Calculated properties

formula & space group & case & theory & remark & result & expt. \\
\hline
trigonal PtS2 & P-3m1 & two-dimensional structure, 2 ML & optB88-vdW & - & conduction band minimum below the vacuum level 5.11 eV & - \\
orthorhombic AlGa2N3 & Imm2 & neutral gallium vacancy (VGa), 30 atoms/cell & PBEsol & - & total spin magnetic moment of the cell 3 μ_B; maximum atom-resolved spin moment 0.428 μ_B & - \\
B2 ScAg & Pm-3m & (110) surface, 9.7 Å film & PBE & - & mean density of states in a window of roughly ±0.2 eV centred on EF 1.097 states/eV per atom & - \\
rhombohedral TaLaMg2O6 & R-3 & - & MACE-MPA-0+D3(BJ) (machine-learned potential) & - & lowest optical-branch frequency at the BZ center (negative for an imaginary mode) 68.32 cm^-1 & - \\
CuPt-ordered In0.5Al0.5P & - & (11-20) face, 4.0 Å thick film & PBEsol & - & ionization potential (IP) 5.74 eV & - \\
Hf3Zr2Se10 & P-3m1 & neutral H interstitial, 45-atom cell, from the pure elements & r2SCAN & doubtful: it includes the strain energy of another functional's geometry & formation enthalpy 1.31 eV & - \\
NaLiBa6N2 & P-6m2 & - & PBE+D3(BJ) & - & mean density of states in a window of roughly ±0.4 eV centred on EF 0.784 states/eV per atom & - \\
baddeleyite (ZrO2) & - & - & PBE0 & - & computed largest energy gap near the Fermi level 5.974 eV; computed HOMO-LUMO energy gap ΔEHL 5.974 eV & band gap = 5.5 eV \\
orthorhombic Bi2Na2SeS3 & Imm2 & - & PBE+D3 & doubtful: it includes the strain energy of another functional's geometry & energy relative to the composition-weighted average of NaBiS2 and NaBiSe2 in their I41/amd forms 8.744 meV per atom & - \\
hexagonal WC & - & boron on the carbon site (BC), 1-in-18 doping, with -3% equibiaxial strain parallel to (0001) & LDA & - & mean density of states in a window of roughly ±0.4 eV centred on EF 0.194 states/eV per atom & - \\
alpha-HgNa & - & (001) face, 8.0 Å thick film & LDA & - & mean density of states in a window of roughly ±0.2 eV centred on EF 0.445 states/eV per atom & - \\
tetragonal VGaMg2P4 & I-4 & neutral gallium antisite on the vanadium site (Ga_{V}), 32 atoms/cell & r²SCAN+D3(BJ)-ATM & - & total spin magnetic moment of the cell 1.921 μ_B; maximum atom-resolved spin moment 0.126 μ_B & - \\
VMoNi4 & C2/m & (100) surface, 6.3 Å film & PBE & - & electron work function 4.87 eV & - \\
GaAl3As3Bi & R3m & neutral Ga vacancy, 32-atom cell, from the pure elements & PET-OMat-S (machine-learned potential) & - & formation enthalpy 2.62 eV & - \\
trigonal SnRb2F6 & P-3m1 & - & HSE06@PBE & - & computed minimum vertical band gap 7.613 eV & - \\
CSi3 & P3m1 & (11-20) surface, 11.8 Å film & PBEsol & - & avg. NN distance rNN 2.001 angstrom; film thickness measured between the outermost atomic centers 11.52 angstrom; shortest interatomic distance d_min 1.824 angstrom & - \\
Sn2STe & R-3m & P substituting for S, 1 in 7 & PBE & doubtful: it includes the strain energy of another functional's geometry & substitution energy E_sub 1.09 eV & - \\
monoclinic InCu2ScO4 & C2/m & (010) face, 6.4 Å thick film & LDA & - & computed minimum vertical band gap 1.002 eV & - \\
monoclinic Ni2Co3 & C2/m & - & MEAM (force field) & - & V/N 11.0 Å3/atom & - \\
6R-CaSi2 & R-3m & arsenic on the silicon site (AsSi) (site 1 of 2), sublattice concentration 1/16 & r2SCAN & - & mean density of states in a window of roughly ±0.4 eV centred on EF 0.218 states/eV per atom & - \\
NaCl-type GaTe & - & neutral tellurium vacancy (VTe), supercell of 32 atoms, under gallium-rich conditions & PBEsol & doubtful & formation enthalpy 1.37 eV & - \\
monoclinic KSbO2 & C2/c & (001) face, 6.9 Å thick film & LAK & doubtful: it includes the strain energy of another functional's geometry & surface formation energy 0.37 J m-2 & - \\
NiSi & - & (001)-oriented film, roughly 8 Å in thickness, outermost Si sites occupied by Ge & PBEsol & - & mean density of states in a window of roughly ±0.2 eV centred on EF 0.396 states/eV per atom & - \\
trigonal ordered Sc0.5Al0.5N & P3m1 & (11-20) face, 5.0 Å thick film & PBEsol & - & surface formation energy 1.72 J m-2 & - \\